We ran r2SCAN+rVV10 on GaRhBa (#129) and found that its interband contribution to ε2 at 3 eV is 8.0 and its interband contribution to ε2 at 5 eV is 3.7.
When SrCuO2 (Cmcm) is calculated with r2SCAN, the mh* (∥ c) is 0.32 mₑ, the hole effective mass along [010] is 6.2 mₑ and the hole effective mass along a is 47 mₑ.
When Li₂RbBr₃ (#71) is calculated with r2SCAN+rVV10, the m*_DOS (electrons) is 0.37 mₑ, the effective conduction band density of states (300 K) is 5.6e+18 cm⁻³, the energy separation to the next conduction band is 1.53 eV, the mh is 1.2 mₑ, the valence band DOS mass is 1.2 mₑ and the effective density of states in the valence band at 300 K is 3.3e+19 cm⁻³.
When In₂CdAg₂ (#12) is calculated with r2SCAN, the spectral width of the indefinite-permittivity range is 0.00 eV and the interband ε2 averaged over 800–2500 nm is 35.
We ran r2SCAN on In₃Ag₄Ca₂ (#64) and found that its ρλ along the worst axis is 18.0 ×10⁻¹⁶ Ω m².
When Pd₅VP (#123) is calculated with r2SCAN, the vanadium 3d density of states at the Fermi energy per eV per vanadium atom is 1.21, the palladium 4d density of states at the Fermi energy per eV per palladium atom is 0.22 and the phosphorus 3p density of states at the Fermi energy per eV per phosphorus atom is 0.29.
When Sc₈C₃S₄F (#166) is calculated with r2SCAN, the number of electrons in occupied 2p states per F atom is 5.6 and the occupied F 2p band centre relative to EF is -9.20 eV.
When Zr3NbIn2 (Cmmm) is calculated with r2SCAN, the Vzz at the Nb nucleus is 4.30 ×10²¹ V/m², the niobium electric field gradient (EFG) asymmetry parameter is 0.47, the magnitude of the Nb quadrupole coupling constant is 33.3 MHz and the highest nuclear quadrupole resonance frequency of niobium is 5.45 MHz.
We ran r2SCAN+rVV10 on Sn₂NpK₃S₆ (#12) and found that its atomic volume is 26.1 A^3/atom.
We ran r2SCAN+rVV10 shifted to the HSE06 gap on C₁₄H₈ClCuN₄ (#13) and found that its static refractive index n(0) is 2.06, its electronic dielectric constant is 4.26, its n at 589 nm is 2.31, its static electronic birefringence is 0.678, its optical anisotropy Δn (589 nm) is 1.154 and its E_onset (direct absorption, α = 1/μm) is 1.82 eV.
When InCoHf₂ (#12) is calculated with r2SCAN (remark: metallic, and in good metals electrons carry most of the heat), the B/G ratio is 2.29, the speed of longitudinal sound waves is 3.95 km/s, the S-wave velocity VS is 2.08 km/s, the Debye velocity is 2.32 km/s, the Debye temperature is 258 K and the κL,min is 0.63 W/(m·K).
When SrCaInAl (F-43m) is calculated with r2SCAN, the formation energy is -0.34 eV per atom.
When lead metavanadate (#62) is calculated with r2SCAN, the theoretical smallest same-k valence-to-conduction gap with SOC is 2.46 eV. Experimentally, it has a band gap of 2.6 eV.
We ran HSE06 on OsNaRbCl₆ (#5) and found that its theoretical bandgap energy is 1.65 eV.
When Mg₂AgRbF₆ (#123) is calculated with HSE06, the theoretical bandgap energy is 5.36 eV.
When Y2PtZn (P21/m) is calculated with r2SCAN, the stiffness matrix element C46 is -3.9 GPa.
We ran r2SCAN on Ca3Ni2Sn4 (C2/m) and found that its reflectance dip wavelength is 530 nm and its dip reflectance is 42 %.
We ran r2SCAN on GaY₂Si₂ (#71) and found that its density of electronic states at εF is 0.45 per eV per atom.
When NiFr₂Cl₄ (#139) is calculated with r2SCAN+U+rVV10, the me* (∥ ab) is 2.3 mₑ.
When Cu₂Pt₈Ti (#12) is calculated with r2SCAN, the DOS(EF) (with SOC) is 0.75 per eV per atom and the spin-orbit-corrected cohesive energy E_coh is 5.26 eV per atom.
We ran r2SCAN+rVV10 on In8GaBi6 (R-3) and found that its Vzz at the Ga nucleus is 1.00 ×10²¹ V/m², its gallium electric field gradient (EFG) asymmetry parameter is 0.00, its magnitude of the Ga quadrupole coupling constant is 4.12 MHz, its highest nuclear quadrupole resonance frequency of gallium is 2.06 MHz, its Vzz at the Bi nucleus is 8.21 ×10²¹ V/m² and its bismuth electric field gradient (EFG) asymmetry parameter is 0.79.
We ran r2SCAN+U on Co2InSnO6 (R3) and found that its opposite-spin valence band edge below the VBM is 0.05 eV and its energy of the other spin channel's band edge above the conduction band minimum is 0.08 eV.
We ran r2SCAN+rVV10 shifted to the HSE06 gap on Gd₂TeSe₂ (#71) and found that its theoretical onset–gap separation (E_onset − E_gap) is 0.35 eV, its E_onset (direct absorption, α = 10/μm) is 2.71 eV, its direct optical absorption coefficient α at λ = 589 nm is 0.00 per μm and its ideal solar cell efficiency η (thickness L = 0.5 μm, direct absorption) is 11.2 %.
We ran r2SCAN+rVV10 on C₈H₉CuF₈N₄Sb (#129) and found that its magnitude of ms(Cu) with SOC is 0.64 Bohr magnetons.